First-principles data

r2SCAN+D3(BJ) run on monoclinic C10H6Ga2F4N4 in #12, uniaxially strained by +1.5% along [001] finished: longest F–neighbour distance in the first coordination sphere = 1.761 Å
TM run on cubic FeMnNbSc in #215 (remark: doubtful: it includes the strain energy of another functional's geometry) finished: enthalpy of formation = -0.1 eV/atom
HSE06 run on tetragonal Cu4KS3 in #123, -2% equibiaxial strain in (001) finished: density of states N(E) averaged over approximately EF ± 0.2 eV = 0.316 states/eV per atom, elastic strain energy = 3.765 meV/atom, ⟨σ∥⟩ (tension positive) = -1.683 GPa
SevenNet-l3i5 (machine-learned potential) run on tetragonal Co8Fe in #139, uniaxially strained by +1% along [110] finished: elastic strain energy = 0.356 meV/atom, stress along the uniaxial loading direction (positive for tension) = 1.062 GPa
r2SCAN run on tetragonal triiron boride in #121, -1.2% equibiaxial strain in (100) finished: density of states N(E) averaged over approximately EF ± 0.4 eV = 0.550 states/eV per atom, spin polarisation near the Fermi level = -27.85 %, largest local spin magnetic moment μ_spin = 2.401 Bohr magnetons
MACE-MPA-0 (machine-learned potential) run on YNbN2 in P-6m2 finished: energy difference ΔE with respect to the P63/mmc ordered configuration = 125.9 meV/atom
r2SCAN+SOC run on HfTiNbSn in P4mm finished: density of states N(E) averaged over approximately EF ± 0.2 eV = 0.660 states/eV per atom, Fermi-surface average of vF = 3.875 10⁵ m/s
HSE06 run on tetragonal Sn2HfFeMn in #119 finished: total magnetic moment per atom = 1.3 μ_B/atom
HSE06 run on wurtz-kesterite CZSiS, -3% equibiaxial strain in (001) finished: calculated minimum vertical band gap = 3.130 eV, elastic strain energy = 15.61 meV/atom, ⟨σ∥⟩ (tension positive) = -4.189 GPa [measured: unstrained Cu2ZnSiS4 (wurtz-stannite, Pmn21): smallest direct gap 3.32 eV (300 K)]
PBEsol run on rhombohedral AlIn2TiO6 in #146, -1% equibiaxial strain in (0001) finished: density of states N(E) averaged over approximately EF ± 0.2 eV = 0.411 states/eV per atom, spin polarisation near the Fermi level = 83.17 %, largest local spin magnetic moment μ_spin = 0.562 Bohr magnetons, elastic strain energy = 2.688 meV/atom, ⟨σ∥⟩ (tension positive) = -3.559 GPa
rev-vdW-DF2 run on orthorhombic GeIn2S2Te2 in #25, 0.5 GPa finished: density of states N(E) averaged over approximately EF ± 0.4 eV = 0.306 states/eV per atom
r2SCAN run on MnNi2InN in P4/mmm (remark: doubtful) finished: average volume per atom = 12 Å³/atom
r2SCAN run on orthorhombic Cr2IrSbO8 in #65 (remark: doubtful) finished: density = 7.186 g cm⁻³, mean distance to the closest neighbouring atom = 1.956 Å, unit cell dimension a = 6.368 Å, lattice parameter b = 6.453 Å, c-axis length = 6.141 Å, mean bond length between the Sb site and its 6 nearest neighbours = 1.986 Å
LDA run on cubic Mn2Ti in #227, parallel magnetic moments (remark: doubtful) finished: average volume per atom = 12 Å³/atom [measured: Mn2Ti (P63/mmc): volume 13.27 Å³/atom (diffraction)]
r2SCAN run on orthorhombic ZnMg5 in #38 finished: longest Mg–neighbour distance in the first coordination sphere = 3.286 Å
PBEsol run on chalcopyrite ZGP, [110] axis strained by +3%, remaining dimensions unchanged finished: calculated minimum vertical band gap = 1.073 eV [measured: unstrained ZnGeP2 (chalcopyrite, I-42d): smallest direct gap 2.37 eV (298 K)]